DFT-r2SCAN run on rhombohedral CaY3Al8 in R3m finished: volume = 20.4 Å³ per atom
DFT-r2SCAN run on tetragonal PdNi2Si6 in I4/mmm finished: volume = 14.0 Å³ per atom
MACE-MPA-0 (machine-learned potential) run on tetragonal CaIrGa6 in P4/mmm finished: volume = 19.5 Å³ per atom
DFT-r2SCAN run on rhombohedral BaMgZn2 in R3m, -1% uniaxial strain parallel to [0001] finished: lattice constant a = 4.508 Å, lattice constant c = 18.59 Å, density = 4.451 g/cm³, mean distance to the nearest neighbour = 2.867 Å, shortest distance from Zn to its first shell of neighbours = 2.604 Å, longest distance from Zn to its first shell of neighbours = 2.792 Å
EAM (force field) run on orthorhombic Ta3W2Mo3 in Imm2, (010) biaxial strain, ε_∥ = +1%, ε_⊥ = 0 finished: energy relative to the unstrained cell = 5.618 meV/atom, mean in-plane stress, positive in tension = 5.325 GPa
DFT-r2SCAN run on TaMoFe4 in P-3m1, +2.4% biaxial strain in the (0001) plane finished: magnetic moment = 1.44 μB per atom
DFT-HSE06 run on monoclinic MgLa2FeO6 in C2/m, external pressure of 4 GPa finished: largest spin moment on one atom = 1.941 μB
DFT-PBEsol run on B2 CoGa in Pm-3m, at 15 GPa finished: volume = 10.7 Å³ per atom; vs observed: CoGa (Pm-3m) at ambient pressure: volume 11.92 Å³/atom (diffraction)
DFT-PBEsol run on orthorhombic NbMoRu2Co4 in Cmmm finished: density = 10.58 g/cm³, mean distance to the nearest neighbour = 2.567 Å, lattice constant a = 7.317 Å, lattice constant b = 7.350 Å, lattice constant c = 3.657 Å, mean distance from the Ru site to its 12 nearest neighbours = 2.591 Å
DFT-PBEsol run on hexagonal sodium bromide in P63/mmc, external pressure of 3 GPa finished: electron effective mass = 0.36 electron masses
DFT-HSE06 run on tetragonal YSi3 in I4/mmm finished: elastic constant C33 = 182.4 GPa, elastic constant C44 = 56.65 GPa, Poisson's ratio (Hill average) = 0.256, longitudinal speed of sound in a polycrystal = 6.415 km/s, transverse speed of sound in a polycrystal = 3.673 km/s, elastic Debye temperature = 467.9 K
PBEsol+SOC run on monoclinic Cu2MnF6 in C2/m finished: magnetic moment = 0.33 μB per atom